## Ta3Te2 (space group I4/mmm)
DFT (LDA) results
shear modulus: 32 GPa
Young's modulus: 82 GPa

## monoclinic CaLaFeVO<sub>6</sub> (space group Pc)
DFT-r2SCAN results
shear modulus: 80 GPa
Young's modulus: 209 GPa

## CuSc17Ir6O36 (space group P1)
DFT-r2SCAN results
shear modulus: 63 GPa
Young's modulus: 169 GPa

## hexagonal Zr<sub>4</sub>GaC<sub>2</sub> (space group P6<sub>3</sub>/mmc)
r2SCAN+rVV10 results
shear modulus: 82 GPa
Young's modulus: 205 GPa

## Mn11Si8 (space group Pnma)
DFT-r2SCAN results
shear modulus: 92 GPa
Young's modulus: 226 GPa

## orthorhombic HfGa (space group Pnma)
DFT-PBEsol results
shear modulus: 83 GPa
Young's modulus: 207 GPa

## Hf6PtSn2 (space group P-62m)
DFT-r2SCAN results
shear modulus: 63 GPa
Young's modulus: 163 GPa

## monoclinic Na<sub>5</sub>AgO<sub>4</sub> (space group C2/m)
DFT-r2SCAN results
shear modulus: 24 GPa
Young's modulus: 63 GPa

## YMg16Al12 (space group I-43m)
DFT-r2SCAN results
shear modulus: 24 GPa
Young's modulus: 64 GPa

## tetragonal NaI<sub>3</sub>O<sub>8</sub> (space group P-4)
DFT-r2SCAN results
shear modulus: 12 GPa
Young's modulus: 29 GPa

## Nd5SnTe5 (space group C2/m)
r2SCAN+rVV10 results
shear modulus: 30 GPa
Young's modulus: 74 GPa

## orthorhombic ScMoGe (space group Pnma)
DFT-r2SCAN results
shear modulus: 85 GPa
Young's modulus: 212 GPa

## Ag2HgGeSe2S2 (space group C2)
DFT-r2SCAN results
shear modulus: 14 GPa
Young's modulus: 39 GPa

## triclinic K<sub>2</sub>Cd(SeO<sub>4</sub>)<sub>2</sub>·2H<sub>2</sub>O (space group P-1)
DFT-r2SCAN results
shear modulus: 14 GPa
Young's modulus: 38 GPa

## orthorhombic TlTaS<sub>3</sub> (space group Pnma)
r2SCAN+rVV10 results
shear modulus: 20 GPa
Young's modulus: 52 GPa

## monoclinic ZrMo<sub>7</sub>S<sub>16</sub> (space group Cm)
r2SCAN+D4 results
shear modulus: 35 GPa
Young's modulus: 87 GPa

## tetragonal SrSc<sub>8</sub>In<sub>23</sub> (space group P4/mmm)
DFT-r2SCAN results
shear modulus: 24 GPa
Young's modulus: 64 GPa

## Ta2Ru3Cd (space group P4/mmm)
DFT-r2SCAN results
shear modulus: 101 GPa
Young's modulus: 261 GPa

## Cu3Ge (space group P63/mmc)
DFT-r2SCAN results
shear modulus: 51 GPa
Young's modulus: 137 GPa

## CaIn2Sb2 (space group P63/mmc)
r2SCAN+rVV10 results
shear modulus: 25 GPa
Young's modulus: 63 GPa

## hexagonal YZr<sub>5</sub> (space group P-62m)
DFT-r2SCAN results
shear modulus: 42 GPa
Young's modulus: 108 GPa

## cubic Ra<sub>2</sub>CaOsO<sub>6</sub> (space group Fm-3m)
DFT-r2SCAN results
shear modulus: 60 GPa
Young's modulus: 155 GPa

## ThMn2Si2 (space group I4/mmm)
DFT-r2SCAN results
shear modulus: 78 GPa
Young's modulus: 189 GPa

## orthorhombic Ba<sub>3</sub>Mg<sub>4</sub>Sn<sub>4</sub> (space group Immm)
DFT-r2SCAN results
shear modulus: 31 GPa
Young's modulus: 73 GPa

## thallium magnesium fluoride fluoroperovskite
r2SCAN+rVV10 results
shear modulus: 45 GPa
Young's modulus: 114 GPa

## tetragonal CuO (cupric oxide) (space group P4<sub>2</sub>/mmc)
DFT-r2SCAN results
shear modulus: 30 GPa
Young's modulus: 84 GPa
experimental value: CuO (C2/c): shear modulus = 47 GPa (polycrystal, measured elastic data extrapolated to full density), Young's modulus = 125 GPa (polycrystal, measured elastic data extrapolated to full density)

## MnNbOF5·4H2O (space group P21)
r2SCAN+U+rVV10 results
shear modulus: 16 GPa
Young's modulus: 37 GPa

## orthorhombic Zr<sub>3</sub>SiC (space group Cmcm)
DFT-r2SCAN results
shear modulus: 97 GPa
Young's modulus: 241 GPa

## Y3Zn11 (space group Immm)
DFT-r2SCAN results
shear modulus: 42 GPa
Young's modulus: 107 GPa

## orthorhombic Cu<sub>3</sub>Pb (space group Pmmn)
DFT-r2SCAN results
shear modulus: 28 GPa
Young's modulus: 74 GPa

## orthorhombic BaPr<sub>2</sub>NiO<sub>5</sub> (space group Immm)
r2SCAN+U+rVV10 results
shear modulus: 62 GPa
Young's modulus: 160 GPa

## monoclinic VMo<sub>7</sub>Br<sub>16</sub>Cl<sub>8</sub> (space group Cm)
r2SCAN+U+rVV10 results
shear modulus: 6 GPa
Young's modulus: 15 GPa